Computed values

monoclinic BiSb<sub>3</sub>Se<sub>2</sub>Te<sub>4</sub> (Cm), ultrathin sheet, 3 layers thick | r2SCAN+D3(BJ) (remark: doubtful) | electron affinity: 4.36 eV
tetragonal HfTi<sub>2</sub>N<sub>3</sub> (I4/mmm), B<sub>N</sub> center (next to 4 Hf and 2 Ti), site fraction 1/15 | r2SCAN | near-Fermi-level density of states (DOS, window half-width ≈ 0.4 eV): 0.376 states/eV per atom
rhombohedral InGaAsSb (11-20) surface (R3m), 4.3-Å-thick slab | LDA | VBM depth below vacuum: 5.22 eV
TiPt<sub>2</sub>Te<sub>2</sub>Se<sub>4</sub>, ultrathin sheet | HSE06 | computed band gap E<sub>g</sub>: 0.83 eV
rock-salt GaTe, Te<sub>Ga</sub><sup>0</sup> center, 32-atom supercell, Ga-rich conditions | PBE+D3 (remark: doubtful: it includes the strain energy of another functional's geometry) | energy of formation: 1.76 eV
nickeline (NiAs) | PBE | near-Fermi-level density of states (DOS, window half-width ≈ 0.4 eV): 0.610 states/eV per atom
monoclinic Hg<sub>3</sub>Zn<sub>2</sub>SeTe<sub>4</sub> (Cm) | HSE06+D3(BJ) | computed maximum bandgap in the neighbourhood of the Fermi energy: 0.332 eV | computed occupied-unoccupied gap: 0.332 eV
AlInN2 (P-4m2) | MACE-MPA-0 (machine-learned potential) | elastic Debye temperature θ<sub>D</sub>: 519.9 K
monoclinic Fe<sub>3</sub>Ni<sub>4</sub> (C2/m) | EAM (force field) | G<sub>VRH</sub>: 98.15 GPa | E<sub>VRH</sub>: 257.1 GPa | Hill-averaged Poisson ratio: 0.310 | longitudinal wave velocity of the polycrystalline aggregate: 6.304 km s⁻¹ | speed of sound (shear waves, polycrystal): 3.310 km s⁻¹ | elastic Debye temperature θ<sub>D</sub>: 500.9 K
InAlAsSb (R3m), (11-20) surface, 8.8 Å film | r2SCAN | computed band gap E<sub>g</sub>: 1.21 eV
TaMo (R-3m), neutral Mo vacancy (next to 6 Mo and 2 Ta), 32-atom cell, Ta-rich | r2SCAN | energy of formation: 4.11 eV
orthorhombic ZrSe<sub>2</sub> (100) surface (Pca2<sub>1</sub>), 6.7-Å-thick slab | HSE06@PBE | electron affinity: 2.86 eV; vs measured: ZrSe2 (P-3m1): electron affinity 5.02 eV ((001) face, photoemission threshold minus known band gap)
tetragonal KNaH<sub>2</sub> (110) surface (P4/mmm), 15.4-Å-thick slab | optB88-vdW | E<sub>surf</sub>: 0.21 J/m2
LiZnSb (P63mc), (11-20) surface, 6.5 Å film | PBEsol (remark: doubtful: it includes the strain energy of another functional's geometry) | E<sub>surf</sub>: 0.54 J/m2
orthorhombic Al<sub>3</sub>P<sub>2</sub>As (Pmn2<sub>1</sub>) | PET-OMAD-S (machine-learned potential) | cell volume per atom: 21.2 A^3/atom
tetragonal Al<sub>5</sub>PAs<sub>4</sub> (I-4), As<sub>Al</sub><sup>0</sup> center (next to 3 As and 1 P), simulation box of 30 atoms | PBEsol | computed maximum bandgap in the neighbourhood of the Fermi energy: 0.731 eV | computed occupied-unoccupied gap: 0.373 eV
beta-Sn<sub>3</sub>N<sub>4</sub> | HSEsol | computed minimum direct band gap: 1.314 eV; vs measured: Sn3N4 (γ, spinel, Fd-3m): band gap 1.6 eV (direct, approximate)
triclinic Zn<sub>4</sub>Si<sub>3</sub>GeN<sub>8</sub> (P1) | PET-MAD-S 1.6 (machine-learned potential) | bulk elastic modulus: 179 GPa
CoAl, (001) slab, thickness: approx. 12 Å, indexing: ordered cell | r2SCAN | net magnetic moment μ: 0.50 μ_B/atom
orthorhombic TaMoS<sub>4</sub> (Pmmn), As<sub>S</sub> center (next to 1 Mo and 2 Ta), site fraction 1/16 | optB88-vdW | near-Fermi-level density of states (DOS, window half-width ≈ 0.4 eV): 0.490 states/eV per atom
monoclinic Fe<sub>3</sub>Co<sub>3</sub>Pd<sub>2</sub>PtNi<sub>3</sub> (Pm) | EAM (force field) | bulk elastic modulus: 158 GPa
NaMnO2 (P2/c), Zn substituting for Mn, 1 in 8 | r2SCAN | total spin magnetic moment of the cell: 3 μB | largest atomic spin magnetic moment: 3.226 μB
orthorhombic MgZnO<sub>2</sub> (Pmmm) | PBEsol | unit cell dimension a: 3.005 Å | lattice constant b: 4.240 Å | c-axis length: 8.993 Å
tetragonal EuCo<sub>2</sub>Si<sub>2</sub> (101) surface (I4/mmm), 10.9-Å-thick slab | PBE | net magnetic moment μ: 1.37 μ_B/atom